Compound, Symmetry, Case, Functional, Remark, Result, experiment
HfTa2C3, #164, "(10-10) slab, 11.0 Å thin film", PBEsol, -, E_surf 4.06 J/m^2, -
Mg2SiGeP4, #82, -, r²SCAN, -, volume 21.4 A^3/atom, -
lithium metagermanate (Li2GeO3), #36, "(1 0 0) slab, 4.8 Å thin film", LAK, -, computed minimum direct band gap 4.472 eV, bulk Li2GeO3 (Cmc21): optical gap 6.0 eV
hexagonal-diamond germanium, -, -, r²SCAN+rVV10, doubtful: the gap is so narrow that the bands may be crossed or inverted, computed minimum direct band gap 0.049 eV, -
titanium(IV) oxide (TiO2), #62, "(0 0 1) slab, 13.5 Å thin film", PBEsol+U, -, electron affinity χ 3.14 eV, TiO2 (phase not stated): electron affinity 4.1 eV (from conduction band minimum versus vacuum)
InGaS2, #160, -, LDA, -, computed minimum direct band gap 0.825 eV, -
SiPBr, #46, "tellurium at the bromine position (Te_{Br}), 1 out of 10", PBE+D4, -, net magnetic moment of the simulation cell (spin only) 0.999 μB; largest on-site spin moment 0.212 μB, -
thortveitite-type dimanganese diphosphate, #12, -, PBE, -, density ρ 3.615 g/cm^3; avg. NN distance r_NN 1.654 angstrom; lattice parameter a 6.727 angstrom; length of lattice vector b 8.656 angstrom; lattice parameter c 4.603 angstrom; interaxial angle β in the conventional cell 103.3 degrees, "density 3.707 g/cm³ (298 K), a = 6.62, b = 8.578, c = 4.538 Å (powder, 296 K, X-ray diffraction, on the paper's own axes)"
NbSiC2, P3m1, "Ta substituting for Nb (site 2 of 2), 1 in 8", r²SCAN, -, mean density of states in a window of roughly ±0.4 eV centred on E_F 0.243 states/eV per atom, -
chromium(III) tantalate (CrTaO4), #109, "(1 1 0) slab, 7.0 Å thin film", HSE06, -, largest on-site spin moment 2.444 μB, -
GaAlN2, #156, "neutral aluminum monovacancy (V_{Al}), 36-atom simulation cell", PBEsol, doubtful, net magnetic moment of the simulation cell (spin only) 2.998 μB, -
vanadium(IV) sulfide (VS2), #164, "antimony at the sulfur position (Sb_{S}), 12.5% Sb substitution", r²SCAN+rVV10, -, mean density of states in a window of roughly ±0.4 eV centred on E_F 0.473 states/eV per atom; spin polarisation in the vicinity of the Fermi level 7.82 %; net magnetic moment of the simulation cell (spin only) 2.804 μB; largest on-site spin moment 1.182 μB, -
InBP2, P3m1, "neutral B-on-P antisite (3-fold site), 36-atom cell", r²SCAN, -, mean density of states in a window of roughly ±0.4 eV centred on E_F 0.130 states/eV per atom, -
LiAgF2, #194, "(11-20) slab, 4.4 Å thin film", PET-MAD-S 1.6 (machine-learned potential), -, E_surf 0.69 J/m^2, -
CdHgZn3S5, #160, "(11-20) slab, 5.9 Å thin film", PET-OMAD-S (machine-learned potential), -, E_surf 0.39 J/m^2, -
Li2MnFeV2O8, #12, "neutral oxygen monovacancy (v_{O}) (next to 1 Li, 1 Mn and 1 V), supercell size: 42 atoms, reference: pure elements", PBEsol, -, formation energy 5.22 eV, -